First-principles data

[HSE06] Ga5PSb4 in I-4, no. 82: calculated largest eigenvalue gap in the neighborhood of the Fermi level = 1.150 eV, calculated energy of the lowest unoccupied state relative to the highest occupied state = 1.150 eV
[HSE06] MgCd2Hg4Te7 in Cm, no. 8, Sb_Te (next to 3 Cd and 1 Hg), 1 in every 21 substituted: calculated largest eigenvalue gap in the neighborhood of the Fermi level = 0.636 eV, calculated energy of the lowest unoccupied state relative to the highest occupied state = 0.000 eV
[LC-ωPBE] YTlSSe in P63mc, no. 186: calculated largest eigenvalue gap in the neighborhood of the Fermi level = 5.952 eV, calculated energy of the lowest unoccupied state relative to the highest occupied state = 5.952 eV
[HSE06+D3(BJ)] VAl2Cl8 in C2/c, neutral V-on-Al antisite, 44-atom cell: calculated largest eigenvalue gap in the neighborhood of the Fermi level = 2.801 eV, calculated energy of the lowest unoccupied state relative to the highest occupied state = 2.801 eV, total spin magnetic moment of the cell = 14 Bohr magnetons, largest local magnetic moment (spin contribution) = 2.662 Bohr magnetons
[HSE06] Cd5ZnS4Se2 in Pmm2, Al substituting for Cd (next to 2 S and 2 Se), 1 in 20: calculated largest eigenvalue gap in the neighborhood of the Fermi level = 1.788 eV, calculated energy of the lowest unoccupied state relative to the highest occupied state = 0.000 eV
[HSE06] YCuO3 in Pbcm, no. 57, S_O (next to 2 Cu), 1 in every 24 substituted: calculated largest eigenvalue gap in the neighborhood of the Fermi level = 2.287 eV, calculated energy of the lowest unoccupied state relative to the highest occupied state = 2.287 eV
[GW (G0W0@HSE06)] In4P3As in Pmm2, Sb substituting for As, 1 in 4: calculated largest eigenvalue gap in the neighborhood of the Fermi level = 0.921 eV, calculated energy of the lowest unoccupied state relative to the highest occupied state = 0.921 eV
[N12-SX] Tl2HgSiSe4 in I-42m, no. 121: calculated largest eigenvalue gap in the neighborhood of the Fermi level = 1.509 eV, calculated energy of the lowest unoccupied state relative to the highest occupied state = 1.509 eV
[HSE06] Ba3NiSb2O9 in P-3m1, no. 164, Bi_Sb, 1 in every 4 substituted: calculated largest eigenvalue gap in the neighborhood of the Fermi level = 1.626 eV, calculated energy of the lowest unoccupied state relative to the highest occupied state = 1.626 eV, total spin magnetic moment of the cell = 2 Bohr magnetons, largest local magnetic moment (spin contribution) = 1.776 Bohr magnetons
[r²SCAN+rVV10] 2H-chromium disulfide: calculated largest eigenvalue gap in the neighborhood of the Fermi level = 0.562 eV, calculated energy of the lowest unoccupied state relative to the highest occupied state = 0.562 eV
[DD-r²SCANH] Ta2O5 (ditantalum pentoxide) in Pmmn, no. 59: calculated largest eigenvalue gap in the neighborhood of the Fermi level = 4.607 eV, calculated energy of the lowest unoccupied state relative to the highest occupied state = 4.607 eV [experimental value: Ta2O5 (phase not stated): band gap = 4.0 eV (n-type)]
[DD-r²SCANH] Fr2KAlCl6 in Fm-3m, no. 225: calculated largest eigenvalue gap in the neighborhood of the Fermi level = 7.875 eV, calculated energy of the lowest unoccupied state relative to the highest occupied state = 7.875 eV
[WC] wurtzite BeO in P63mc: calculated largest eigenvalue gap in the neighborhood of the Fermi level = 7.559 eV, calculated energy of the lowest unoccupied state relative to the highest occupied state = 7.559 eV [experimental value: band gap = 10.59 eV (ground-state structure, not zinc-blende)]
[HSE06] Zn10S2TeSe7 in P1, no. 1, dopants close together: calculated largest eigenvalue gap in the neighborhood of the Fermi level = 2.311 eV, calculated energy of the lowest unoccupied state relative to the highest occupied state = 2.311 eV
[HSE06] La4MnOS6 in P63mc, no. 186, F_O, 1 in every 4 substituted (remark: not the ground state): calculated largest eigenvalue gap in the neighborhood of the Fermi level = 2.474 eV, calculated energy of the lowest unoccupied state relative to the highest occupied state = 0.300 eV, total spin magnetic moment of the cell = 19 Bohr magnetons, largest local magnetic moment (spin contribution) = 4.443 Bohr magnetons
[RS-DDH] 21R-carborundum, Sn_Si (site 1 of 7), x_Sn = 14.3%: calculated largest eigenvalue gap in the neighborhood of the Fermi level = 1.663 eV, calculated energy of the lowest unoccupied state relative to the highest occupied state = 1.663 eV [experimental value: undoped SiC (21R, R3m): band gap = 2.86 eV (4.2 K, indirect, exciton gap (exciton binding energy not added))]
[evGW0@r²SCAN] Hf3PtS4Se4 in Cm: calculated largest eigenvalue gap in the neighborhood of the Fermi level = 1.396 eV, calculated energy of the lowest unoccupied state relative to the highest occupied state = 1.396 eV
[HSE06] InGaAlP3 in Cc, no. 9, neutral P_Al, 36-atom host supercell: calculated largest eigenvalue gap in the neighborhood of the Fermi level = 0.944 eV, calculated energy of the lowest unoccupied state relative to the highest occupied state = 0.763 eV
[r²SCAN] ZnSeO3 (zinc selenite) in Pnma, no. 62, Ca_Zn, 1 in every 8 substituted: calculated largest eigenvalue gap in the neighborhood of the Fermi level = 4.149 eV, calculated energy of the lowest unoccupied state relative to the highest occupied state = 4.149 eV
[HSE06] PdTeO3 in P21/m, no. 11, H_O (3-fold site), 1 in every 18 substituted: calculated largest eigenvalue gap in the neighborhood of the Fermi level = 1.504 eV, calculated energy of the lowest unoccupied state relative to the highest occupied state = 1.504 eV, total spin magnetic moment of the cell = 1 Bohr magnetons, largest local magnetic moment (spin contribution) = 0.441 Bohr magnetons
[SOGGA] Cs4HBr3 in Cmmm, no. 65, Te_Br (site 1 of 2), x_Te = 16.7%: calculated largest eigenvalue gap in the neighborhood of the Fermi level = 2.901 eV, calculated energy of the lowest unoccupied state relative to the highest occupied state = 0.000 eV
[AK13] Cd4Zn2STe5 in P1, no. 1: calculated largest eigenvalue gap in the neighborhood of the Fermi level = 1.823 eV, calculated energy of the lowest unoccupied state relative to the highest occupied state = 1.823 eV
[PBEsol] Ge5Si2 in Cm, no. 8: calculated largest eigenvalue gap in the neighborhood of the Fermi level = 0.317 eV, calculated energy of the lowest unoccupied state relative to the highest occupied state = 0.317 eV
[HSE06] Ca2VMnO7 in Cm, no. 8, neutral Vac_O (site 2 of 5), 33-atom host supercell: calculated largest eigenvalue gap in the neighborhood of the Fermi level = 2.985 eV, calculated energy of the lowest unoccupied state relative to the highest occupied state = 2.985 eV, total spin magnetic moment of the cell = 8 Bohr magnetons, largest local magnetic moment (spin contribution) = 2.471 Bohr magnetons
[PBEsol] In2Al3P2As3 in Cm, no. 8, Te_P (next to 4 Al), 1 in every 6 substituted: calculated largest eigenvalue gap in the neighborhood of the Fermi level = 0.568 eV, calculated energy of the lowest unoccupied state relative to the highest occupied state = 0.000 eV
[HISS] zinc blende ZnS in F-43m, no. 216: calculated largest eigenvalue gap in the neighborhood of the Fermi level = 3.822 eV, calculated energy of the lowest unoccupied state relative to the highest occupied state = 3.822 eV [experimental value: band gap = 3.7 eV (zincblende, 300 K)]
[r²SCAN] chalcopyrite CuBSe2, Ag_Cu, 1 in every 10 substituted: calculated largest eigenvalue gap in the neighborhood of the Fermi level = 1.742 eV, calculated energy of the lowest unoccupied state relative to the highest occupied state = 1.742 eV
[HSE12] Ga5AlN3Sb3 in Cm, no. 8, neutral Al_Sb (site 2 of 2), 36-atom host supercell (remark: doubtful: the k-mesh, or the interpolation on it, may be too coarse): calculated largest eigenvalue gap in the neighborhood of the Fermi level = 1.004 eV, calculated energy of the lowest unoccupied state relative to the highest occupied state = 1.004 eV
[vdW-DF-cx+U] β-tellurium(VI) oxide: calculated largest eigenvalue gap in the neighborhood of the Fermi level = 1.275 eV, calculated energy of the lowest unoccupied state relative to the highest occupied state = 1.275 eV [experimental value: band gap = 3.25 eV (VF3-type rhombohedral (phase I, beta-TeO3), powder)]
[r²SCAN+D3(BJ)] CdSnPAs in P1, no. 1: calculated largest eigenvalue gap in the neighborhood of the Fermi level = 0.345 eV, calculated energy of the lowest unoccupied state relative to the highest occupied state = 0.345 eV
[HSE06] wurtz-kesterite CZSiS, Ga_Si, 1 in every 4 substituted: calculated largest eigenvalue gap in the neighborhood of the Fermi level = 2.887 eV, calculated energy of the lowest unoccupied state relative to the highest occupied state = 0.000 eV [experimental value: undoped Cu2ZnSiS4 (orthorhombic, wurtzite-derived, Pmn21): band gap = 2.94 eV]
[HSE06] Ge2TeS2 in Cc, no. 9: calculated largest eigenvalue gap in the neighborhood of the Fermi level = 2.123 eV, calculated energy of the lowest unoccupied state relative to the highest occupied state = 2.123 eV